Computed values

- CaCu3PdZn2 in Fmm2: r2SCAN mean density of states in a window of roughly ±0.4 eV centred on EF 0.325 states/eV per atom, ΔH_mix relative to CaCu₄Zn₂ (I4/mmm) and CaPd₄Zn₂ (I4/mmm) -30.01 meV/atom
- Ni₄S in P4̄2₁c, (001)-oriented surface, slab thickness = 10.0 Å: MS1 (remark: doubtful: it includes the strain energy of another functional's geometry) surface energy 1.8 J/m^2
- AcLi₂BS₄ in I4̄2m: HSE06 calculated width of the largest electronic gap close to EF 2.833 eV, calculated E_LUMO − E_HOMO 2.833 eV
- TaGe in P213, Si substituting for Ge, 1 in 16: r2SCAN a 5.103 angstrom, mean distance between the dopant and its 13 nearest neighbours 2.916 angstrom, lattice volume change on a per-atom basis -0.316 %
- CdBeSe₂ in I4̄2d, neutral beryllium-site vacancy, periodic cell with 32 atoms: r2SCAN (remark: doubtful: the moment doesn't fit the electron count, so bands are partly filled on this k-mesh) total spin magnetic moment of the cell 1.777 Bohr magnetons, highest spin moment of any atom 0.193 Bohr magnetons
- Ti4Ta4W3 in C2/m, (110) surface, 4.5 Å film: HSE06 calculated energy band gap 0.0 eV
- ZnNi₇ in Fm3̄m, iron substituting for nickel (next to 12 Ni), 1 out of 28: r2SCAN a 7.015 angstrom, mean distance between the dopant and its 12 nearest neighbours 2.487 angstrom, lattice volume change on a per-atom basis 0.435 %
- caesium hexachloroplumbate(IV) in P3̄m1, (101̄0)-oriented surface, slab thickness = 18.9 Å: N12 E_vac − E_VBM 6.4 eV
- Bi₂ZnBa₂ in Cmc2₁, (100)-oriented surface, slab thickness = 9.7 Å: r2SCAN (remark: doubtful: it includes the strain energy of another functional's geometry) surface energy 0.6 J/m^2
- Pd₅ScS in P4/mmm, neutral palladium-site vacancy (11-fold site), periodic cell with 28 atoms: r2SCAN mean outward relaxation of the nearest neighbours around the defect -0.026 angstrom, largest displacement of a host atom 0.045 angstrom
- TaBa₂S₂Se₂ in I4/mmm, (100)-oriented surface, slab thickness = 11.9 Å: PBEsol mean density of states in a window of roughly ±0.2 eV centred on EF 0.427 states/eV per atom
- UCsO₃Cl in P2₁/m: r2SCAN a 7.835 angstrom, b 4.139 angstrom, cell parameter along the c axis 8.890 angstrom, theoretical density 5.433 g cm⁻³, average distance from each atom to its closest neighbor 2.277 angstrom, angle between the a and c axes of the conventional cell 105.5 °; vs measured: a = 7.777, b = 4.125, c = 8.77 Å (single crystal, 296 K, single-crystal X-ray diffraction, on the paper's own axes)
- NiPt₆W in P4/mmm: PBEsol a 3.890 angstrom, cell parameter along the c axis 7.674 angstrom, theoretical density 20.21 g cm⁻³, average distance from each atom to its closest neighbor 2.730 angstrom, average distance between Pt and its 12 nearest neighbours 2.738 angstrom
- ordered PtS₁.₅Se₀.₅, neutral sulfur-site vacancy (site 1 of 3) in a sheet, periodic cell with 36 atoms: WC (remark: doubtful) E_vac − E_VBM 5.6 eV
- Fe₄Ti₃ZrH₄ in Fmm2: HSE06 calculated energy band gap 0.0 eV
- Ta₂NiS₆ in C2/m, 2D sheet, thickness of 2 layers: r2SCAN+rVV10 work function Φ 5.7 eV
- Ti3PtC2 in P63/mmc: HSEsol mean density of states in a window of roughly ±0.4 eV centred on EF 0.405 states/eV per atom
- WSTe in P6₃mc, 2D sheet, thickness of 4 layers: optB88-vdW cleavage energy 0.6 J/m^2
- Mo₃Sb in Pm3̄n: PBEsol V/N 16 Å³/atom
- Rh₅Hf₄Sc in P4/mmm, (110)-oriented surface, slab thickness = 4.6 Å: HISS calculated energy band gap 0.0 eV
- Ru₃Zr₃Ge₂Si in P6̄2m: r2SCAN formation enthalpy -0.9 eV per atom
- Cu₃Pd₇ in C2/m, neutral palladium-site vacancy (site 1 of 4), 30-site supercell, μ_Pd at the Pd-rich limit: PBEsol formation energy 1.4 eV
- rock-salt PbSe in Fm-3m, P substituting for Pb, 1 in 16: r2SCAN energy of substitution 2.7 eV
- Al₈Mn₄Ca in I4/mmm, nickel substituting for manganese, 25% Ni doping: AM05 mean density of states in a window of roughly ±0.4 eV centred on EF 0.728 states/eV per atom, spin polarisation of the electronic states near the Fermi level -21.92 %, total spin magnetic moment of the cell 6.249 Bohr magnetons, highest spin moment of any atom 2.137 Bohr magnetons